First-principles data

With DFT-r2SCAN, we obtain for As3K2 [Fmmm] a lattice constant a of 8.758 Å, a lattice constant b of 9.821 Å and a lattice constant c of 14.85 Å. Calculations on Al2Cd16Mg3Te21 [Cm] (near configuration) with DFT-r2SCAN yield a lattice constant a of 7.951 Å, a lattice constant b of 13.78 Å, a lattice constant c of 26.79 Å and a shortest distance between the two Al atoms of 5.146 Å. Calculations on an Y dopant on a Sr site in MgPt2SrZn [I-4m2] (sublattice concentration 1/5) with DFT-r2SCAN yield a lattice constant a of 4.123 Å, a lattice constant c of 11.84 Å, a mean distance from the doped site to its 16 nearest neighbours of 3.380 Å and a change in volume per atom of -1.650 %. With DFT-r2SCAN, we obtain for a Bi dopant on a S site (site 3 of 3) in wurtzite-stannite Cu2S4SnZn (sublattice concentration 1/16) a lattice constant a of 7.734 Å, a lattice constant b of 6.670 Å, a lattice constant c of 6.345 Å, a mean distance from the doped site to its 4 nearest neighbours of 2.677 Å and a change in volume per atom of 3.172 %. Calculations on a Hg dopant on a Ga site in chalcopyrite AgGaTe2 (sublattice concentration 1/8) with DFT-r2SCAN yield a lattice constant a of 6.334 Å, a lattice constant c of 12.36 Å, a mean distance from the doped site to its 4 nearest neighbours of 2.811 Å and a change in volume per atom of 0.927 %. With DFT-r2SCAN, we obtain for Sc5Se4 [I4/m] a lattice constant a of 10.53 Å and a lattice constant c of 3.764 Å. Calculations on an In dopant on a Bi site in BiPb3Pt [P42/mnm] (sublattice concentration 1/8) with DFT-r2SCAN yield a lattice constant a of 11.51 Å, a lattice constant c of 4.153 Å, a mean distance from the doped site to its 2 nearest neighbours of 2.800 Å and a change in volume per atom of -0.913 %. Calculations on CdNa2Se4Si [I-42m] with DFT-HSE06 yield a lattice constant a of 7.584 Å, a lattice constant c of 6.705 Å, a density of 4.326 g/cm³, a mean distance to the nearest neighbour of 2.550 Å and a mean distance from Se to its nearest neighbour of 2.288 Å. Calculations on an Al dopant on a Zn site (next to 2 Ga and 1 Zn) in Ba3Ga2Zn4 [C2/m] (sublattice concentration 1/12) with DFT-PBEsol (remark: doubtful: the cells may differ in a second way, such as a distortion that only some of them made, so their differences needn't come from the stated change) yield a lattice constant a of 12.41 Å, a lattice constant b of 4.411 Å, a lattice constant c of 9.092 Å, a mean distance from the doped site to its 3 nearest neighbours of 2.546 Å and a change in volume per atom of 1.385 %. Calculations on Zr substituting for Sc (site 2 of 3) in Sc5Ru4Rh [P4/mmm] (1 in 20) with DFT-r2SCAN yield a lattice constant a of 3.200 Å, a lattice constant c of 15.98 Å, a mean distance from the doped site to its 8 nearest neighbours of 2.763 Å and a change in volume per atom of 0.301 %. With DFT-r2SCAN, we obtain for a Cd dopant on an In site (site 1 of 2) in Al4In2N3P3 [P1] (sublattice concentration 1/4) a lattice constant a of 3.454 Å, a lattice constant b of 6.149 Å, a lattice constant c of 9.360 Å, a mean distance from the doped site to its 4 nearest neighbours of 2.366 Å and a change in volume per atom of -1.638 %. Calculations on a Sn dopant on a Ga site in Cu3GaMg2 [P63/mmc] (sublattice concentration 1/6) with DFT-r2SCAN yield a lattice constant a of 5.053 Å, a lattice constant c of 8.010 Å, a mean distance from the doped site to its 6 nearest neighbours of 2.595 Å and a change in volume per atom of 1.746 %. Calculations on Ga substituting for Si (site 1 of 2) in Mo4Co4GeSi3 [C2] (1 in 9) with DFT-r2SCAN yield a lattice constant a of 4.832 Å, a lattice constant b of 8.228 Å, a lattice constant c of 7.440 Å, a mean distance from the doped site to its 12 nearest neighbours of 2.567 Å and a change in volume per atom of 0.569 %. Calculations on an Au dopant on a Ni site in NiPb3Y5 [P63/mcm] (sublattice concentration 1/4) with DFT-r2SCAN yield a lattice constant a of 9.145 Å, a lattice constant c of 6.756 Å, a mean distance from the doped site to its 6 nearest neighbours of 2.914 Å and a change in volume per atom of 0.861 %. Calculations on a Pb dopant on an In site (next to 8 In and 4 Y) in In6ScY [P4/mmm] (sublattice concentration 1/24) with DFT-r2SCAN yield a lattice constant a of 4.563 Å, a lattice constant c of 9.153 Å, a mean distance from the doped site to its 12 nearest neighbours of 3.289 Å and a change in volume per atom of 0.712 %. With DFT-PBEsol, we obtain for a slab cut parallel to the (100) plane of Ba6CaMg (thickness ≈ 10 Å, indexed as {110} in the underlying tetragonal cell) a lattice constant a of 6.350 Å, a lattice constant b of 20.22 Å, a mean distance to the nearest neighbour of 3.844 Å and a height between the outermost atoms of 6.665 Å. With DFT-r2SCAN, we obtain for pyrite-type N2Sn a lattice constant a of 5.091 Å, a density of 7.384 g/cm³, a mean distance to the nearest neighbour of 1.725 Å and a mean distance from N to its nearest neighbour of 1.486 Å. As measured, it has a = 5.068 Å. With DFT-r2SCAN, we obtain for NbNiSn [F-43m] a lattice constant a of 5.973 Å, a density of 8.424 g/cm³, a mean distance to the nearest neighbour of 2.587 Å and a shortest distance between two atoms of 2.587 Å. Calculations on BaCuSn [P-6m2] with DFT-PBEsol yield a lattice constant a of 4.447 Å and a lattice constant c of 5.068 Å. Calculations on a Br dopant on a Cl site (2-fold site) in ClI [Cm] (sublattice concentration 1/16) with HSE06+D3 yield a lattice constant a of 8.995 Å, a lattice constant b of 7.584 Å, a lattice constant c of 6.155 Å, a mean distance from the doped site to its 2 nearest neighbours of 2.773 Å and a change in volume per atom of 0.802 %. Calculations on Sc substituting for Al (site 2 of 2) in SrAl4O7 [C2/c] (1 in 8) with DFT-HSE06 yield a lattice constant a of 13.24 Å, a lattice constant b of 9.128 Å, a lattice constant c of 5.590 Å, a mean distance from the doped site to its 4 nearest neighbours of 1.950 Å and a change in volume per atom of 3.259 %. Calculations on a Ni dopant on a Cu site (site 2 of 3) in AgCu [R-3m] (x_Ni = 20%) with DFT-r2SCAN yield a lattice constant a of 2.758 Å, a mean distance from the doped site to its 12 nearest neighbours of 2.612 Å and a change in volume per atom of -0.884 %. Calculations on a Bi dopant on a Nb site (site 1 of 2) in N7Nb4Ta3 [I4/mmm] (x_Bi = 12.5%) with DFT-r2SCAN yield a lattice constant a of 3.039 Å, a lattice constant c of 34.99 Å, a mean distance from the doped site to its 6 nearest neighbours of 2.710 Å and a change in volume per atom of 7.733 %. Calculations on P substituting for B in Mn2AlB2 MAB phase [Cmmm] (1 in 10) with DFT-r2SCAN (remark: doubtful) yield a lattice constant a of 2.966 Å, a lattice constant b of 11.22 Å, a lattice constant c of 2.983 Å, a mean distance from the doped site to its 2 nearest neighbours of 1.947 Å and a change in volume per atom of 11.35 %.